TaTlCl6 [F-43m, #216] / DFT-HSE06 / calculated electronic band gap 3.7 eV
BiAgF7 [Imma, #74] / r2SCAN+rVV10 / calculated electronic band gap 0.9 eV
CuCaSr [R-3m, #166] / DFT-r2SCAN / calculated electronic band gap 0.0 eV
Bi5La3O8Te4 [Cm, #8] / DFT-HSE06 / calculated electronic band gap 1.3 eV
CaPtBi [F-43m] / DFT-r2SCAN / calculated electronic band gap 0.0 eV
Ga2P3H3 [Cc] / DFT-HSE06 / calculated electronic band gap 2.7 eV
Th7C3O2 [Immm, #71] / DFT-r2SCAN / calculated electronic band gap 0.0 eV
spinel Co2ZnO4, spin-restricted / r2SCAN+U / calculated electronic band gap 2.6 eV [lab value: Co2ZnO4 (Fd-3m): band gap = 1.3 eV (film, x-ray photoemission and absorption with optical spectroscopy)]
FeCdLiF6 [P-31c, #163] / r2SCAN+U / calculated electronic band gap 3.9 eV
Ru3Zr3P2S [P-62m, #189] / DFT-PBE / calculated electronic band gap 0.0 eV
TlFr4IBr4 [Cmcm, #63] / DFT-HSE06 / calculated electronic band gap 3.2 eV
SiOS [Pm, #6] / DFT-HSE06 / calculated electronic band gap 3.9 eV
AgLaBaTe3 [Cmcm, #63] / r2SCAN+rVV10 / calculated electronic band gap 1.3 eV
Na3NCl6 [P-1, #2], start: HSE06 / GW (G0W0 from HSE06) / calculated electronic band gap 6.5 eV
GdC6 [P6/mmm] / DFT-r2SCAN / calculated electronic band gap 0.0 eV
Na2PdH4 [P4/mmm] / DD-r2SCANH with spin-orbit coupling / calculated electronic band gap 2.1 eV
Li7SbO6 [R3] / DFT-HSE06 / calculated electronic band gap 5.7 eV
Na4SiSe4 [P-43n, #218] / r2SCANh / calculated electronic band gap 3.7 eV
BaAl2O4 [P6322] / DFT-r2SCAN / calculated electronic band gap 4.5 eV [lab value: BaAl2O4 (P63): optical gap = 6.5 eV (roughly, at 10 K, by ultraviolet excitation spectroscopy, on a powder)]
KPt2ScO6 [P-31m] / DFT-HSE06 / calculated electronic band gap 3.8 eV
ScBeCH [R-3m] / DFT-PBEsol / calculated electronic band gap 0.0 eV
CuNaSe [F-43m, #216] / DFT-HSE06 / calculated electronic band gap 1.2 eV
TlAgTiF7 [P21] / r2SCAN+U / calculated electronic band gap 0.8 eV
GaIrTh [P-62m, #189] / DFT-r2SCAN / calculated electronic band gap 0.0 eV
FeO2H [Pnma, #62] / r2SCAN+U / calculated electronic band gap 2.8 eV
ZnKAs [P2_13, #198] / DFT-HSE06 / calculated electronic band gap 1.5 eV
Sr2RaSeBr4 [I4/mcm, #140] / DD-RSH-CAM with spin-orbit coupling / calculated electronic band gap 4.7 eV
Gd2MgSeS3 [R-3m] / DFT-HSE06 / calculated electronic band gap 2.3 eV
KYTi2Te6 [P-31m] / r2SCAN+rVV10 / calculated electronic band gap 0.0 eV
GaAgI4 [Cmcm, #63] / DFT-HSE06 / calculated electronic band gap 2.3 eV
V2Nb4K2Rb2O17 [P-3m1, #164] / r2SCAN+rVV10 / calculated electronic band gap 2.2 eV
CdI2-type MnO2 / DFT-HSE06 / calculated electronic band gap 3.4 eV [lab value: MnO2 (P42/mnm): band gap = 0.26 eV (powder)]